Simulation summary

Formula & Space group & Case & Method & Result & experimental value \\
\hline
L12 Ni3Sn & Pm-3m & - & DFT (r2SCAN) & density of states within about 0.2 eV of the Fermi energy 0.674 states/eV per atom; Fermi velocity averaged over the Fermi surface 1.518 10⁵ m/s; G$_{Hill}$ 86.82 GPa; VRH Young's modulus 225.3 GPa; elastic constant C$_{11}$ 268.1 GPa; elastic constant C$_{12}$ 144.3 GPa & - \\
Cs2AgSnBr5Cl & I4mm & - & LAK & density of states within about 0.2 eV of the Fermi energy 0.139 states/eV per atom & - \\
ThCr2Si2-type BaRh$_2$As$_2$ & - & - & r2SCAN+rVV10 & density of states within about 0.2 eV of the Fermi energy 0.660 states/eV per atom & - \\
TiGa$_7$ & Fm-3m, #225 & (001) in-plane biaxial strain of +1% & DFT (LDA) & density of states within about 0.2 eV of the Fermi energy 0.547 states/eV per atom & - \\
SiC & P-4m2, #115 & (001) in-plane biaxial strain of +1% & M06-SX & density of states within about 0.2 eV of the Fermi energy 0.169 states/eV per atom & - \\
NbGeAs & P4/nmm & - & vdW-DF-C09 & density of states within about 0.2 eV of the Fermi energy 0.322 states/eV per atom & - \\
MnCoGe & P63/mmc & - & DFT-PBEsol & density of states within about 0.2 eV of the Fermi energy 0.758 states/eV per atom; degree of spin polarisation around E$_F$ -7.35 %; maximum site-projected spin moment 2.385 μ_B & ordered moment = 2.4 μB (hexagonal Ni2In-type, for Mn, NMR) \\
RuGe$_2$ & C2/m, #12 & - & SG4 & density of states within about 0.2 eV of the Fermi energy 0.217 states/eV per atom & - \\
Lu$_5$BiS$_4$ & Immm, #71 & - & optB88-vdW & density of states within about 0.2 eV of the Fermi energy 0.410 states/eV per atom & - \\
NiAs-type VS & - & at 5 GPa & hybrid DFT (HSE06) & density of states within about 0.2 eV of the Fermi energy 0.553 states/eV per atom; Fermi velocity averaged over the Fermi surface 5.457 10⁵ m/s & - \\
GeSiC & I-4m2, #119 & (001) in-plane biaxial strain of +1.5% & DFT (r2SCAN) & density of states within about 0.2 eV of the Fermi energy 0.065 states/eV per atom; E(ε) − E(0) 4.927 meV per atom; mean in-plane stress σ$_∥$ (positive = tensile) 3.916 GPa & - \\
Hf$_4$BP$_3$ & Pm-3m, #221 & - & hybrid DFT (HSE06) & density of states within about 0.2 eV of the Fermi energy 0.224 states/eV per atom & - \\
Cs$_2$Lu$_2$Bi$_2$S & I4/mmm, #139 & - & SOGGA & density of states within about 0.2 eV of the Fermi energy 0.286 states/eV per atom & - \\
NbCo4Al3 & I4/mmm & - & DFT-PBEsol & density of states within about 0.2 eV of the Fermi energy 0.415 states/eV per atom; degree of spin polarisation around E$_F$ 46.72 %; maximum site-projected spin moment 0.569 μ_B; magnetocrystalline anisotropy energy (positive for an easy axis) 0.020 meV per atom; uniaxial magnetocrystalline anisotropy constant K$_u$ (positive for easy axis) 0.264 MJ/m³; orbital part of the moment on the most strongly magnetic element 0.014 μ_B & - \\
Hf$_3$Pd$_2$Al$_3$ & P-62m, #189 & - & DFT-PBEsol & density of states within about 0.2 eV of the Fermi energy 0.552 states/eV per atom & - \\
MgZr$_3$Ir$_2$NiGa$_2$ & Amm2, #38 & - & HSE03+SOC & density of states within about 0.2 eV of the Fermi energy 0.502 states/eV per atom & - \\